Calculated properties

PBE run on BaAl₂HfO₆ (R32) (remark: doubtful: it includes the strain energy of another functional's geometry) finished: heat of formation = -2.9 eV per atom
r2SCAN run on AuSi₂N₃ (Cmc2₁), +2.4% equibiaxial strain in (100) (remark: doubtful) finished: effective mass of electrons = 1.04 m₀
LAK run on InGaNAs (R3m), at 8 GPa finished: calculated band gap Eg = 0.0 eV
PBEsol run on NbAl (P4/mmm) finished: near-Fermi-level density of states (DOS, window half-width ≈ 0.2 eV) = 0.533 states/eV per atom, average band velocity magnitude at EF = 5.561 10⁵ m/s, elastic stiffness coefficient c11 = 311.6 GPa, elastic stiffness coefficient c12 = 42.44 GPa, elastic stiffness coefficient c13 = 111.1 GPa, elastic stiffness coefficient c33 = 214.0 GPa
r2SCAN run on In₂Al₄NP₅ (Cm) finished: lattice constant a = 20.09 Å, lattice constant b = 3.827 Å, lattice constant c = 6.660 Å, crystal density = 3.475 g/cc, average nearest-neighbor distance ⟨dNN⟩ = 2.253 Å, conventional unit cell angle β = 109.1 degrees
PET-MAD-S 1.6 (machine-learned potential) run on AlB6N4Sb3 (Cm) finished: V/N = 12 Å³/atom
PBE run on CSi₃ (R3m) finished: V/N = 15 Å³/atom
r2SCAN run on CaCu5-type SrCu5 (P6/mmm), -3% biaxial strain in the (0001) plane finished: near-Fermi-level density of states (DOS, window half-width ≈ 0.2 eV) = 0.456 states/eV per atom, E(ε) − E(0) = 11.37 meV/atom, mean in-plane normal stress in the tension-positive convention = -3.752 GPa
PBE run on ScCu₂InO₄ (P3̄m1), -3% equibiaxial strain in (0001) finished: V/N = 13 Å³/atom
PBE+U run on PtNiV₂O₆ (Pbam) finished: maximum site-projected spin moment = 1.780 μ_B
r2SCAN run on germanium carbide (Pm) finished: near-Fermi-level density of states (DOS, window half-width ≈ 0.4 eV) = 0.197 states/eV per atom
PBE run on CuGe2SnO5 (P3m1) finished: calculated band gap Eg = 0.0 eV
GFN1-xTB (tight binding) run on NbW₃S₃Se₅ (Pm), +2.4% equibiaxial strain in (001) finished: calculated band gap Eg = 0.0 eV
vdW-DF run on Ta2Ag (Cmmm), on the lattice of Mo2Ag finished: near-Fermi-level density of states (DOS, window half-width ≈ 0.2 eV) = 0.797 states/eV per atom
r2SCAN run on LaIrGe₃ (I4mm), -1% equibiaxial strain in (001) finished: lattice constant a = 4.404 Å, lattice constant c = 10.18 Å, crystal density = 9.240 g/cc, average nearest-neighbor distance ⟨dNN⟩ = 2.585 Å, minimum first-shell distance around La = 3.212 Å, largest La–ligand distance in the first coordination shell = 3.510 Å [observed: unstrained LaIrGe3 (I4mm): a = 4.434 Å (single crystal, 300 K, single-crystal X-ray diffraction)]
PET-MAD-S 1.6 (machine-learned potential) run on CuPt-ordered InGaP₂ (R3m) finished: V/N = 23 Å³/atom
MACE-MPA-0 (machine-learned potential) run on SnSrTi₂O₆ (Amm2) finished: lowest zone-center optical phonon frequency (negative if imaginary) = -59.59 1/cm
PBEsol run on zinc-blende ScN (F-43m) finished: V/N = 14 Å³/atom [observed: ScN (Fm-3m): volume = 11.46 Å³/atom (diffraction)]
SevenNet-l3i5 (machine-learned potential) run on ε-FeSi-type nickel monosilicide finished: V/N = 11 Å³/atom [observed: NiSi (Pnma): volume = 12.09 Å³/atom (diffraction)]
PBEsol run on MoZrTiN₃ (P3m1) finished: near-Fermi-level density of states (DOS, window half-width ≈ 0.2 eV) = 0.488 states/eV per atom
PBEsol run on Rb₂CsScF₆ (I4/m) finished: V/N = 20 Å³/atom
SevenNet-l3i5 (machine-learned potential) run on CSi₉ (I4̄) finished: heat of formation = 0.1 eV per atom
RPBE run on Mg2CdHgTe4 (Cm) finished: directionally averaged hole effective mass (harmonic mean) = 0.261 m₀
SevenNet-0 (machine-learned potential) run on Cu₂CdO₄ (I4₁/a) finished: Debye temperature from elastic wave velocities = 363.9 K